crystal; space group; case; functional; result; experiment
SnAg2SrS4; I222, no. 23; -; r2SCAN; "D_calc 4.751 g/cc; a-axis length 6.889 angstrom; lattice parameter b 7.128 angstrom; average distance from Ag to its 2 nearest neighbors 2.474 angstrom"; -
ordered Cd0.25Zn0.75S (010) surface; Pmn21, no. 31; 13.4 Å film; HSE06; calculated E_gap 2.66 eV; Cd0.25Zn0.75S (alloy, P63mc): band gap = 3.2 eV (film, optical absorption)
AgPt2Mg6 (10-10) surface; P-3m1, no. 164; 15.9 Å film; HSE06; electron work function 3.37 eV; -
Ca2Sc2Sb2P; I4/mmm; (100) surface, 9.7 Å film; r²SCAN+SOC; electron work function 3.04 eV; -
CuHf2Bi3; P-4m2; Pd substituting for Cu, 1 in 4; HSE06; D(E) averaged from about 0.4 eV below to about 0.4 eV above E_F 0.413 states/eV per atom; -
IrNb2Ta; P42/mmc, no. 131; neutral tantalum monovacancy, 32-atom cell; HSE06; D(E) averaged from about 0.4 eV below to about 0.4 eV above E_F 0.498 states/eV per atom; -
Rh3Cr (11-20) surface; P-6m2, no. 187; 4.0 Å film; r2SCAN; D(E) averaged from about 0.2 eV below to about 0.2 eV above E_F 1.350 states/eV per atom; -
ordered Cd0.25Hg0.75Te; R3m, no. 160; neutral cadmium antisite on the tellurium site (site 4 of 4), 32-atom cell; PBEsol; "calculated widest band gap in the vicinity of the Fermi level 0.239 eV; calculated highest occupied to lowest unoccupied eigenvalue gap 0.239 eV"; -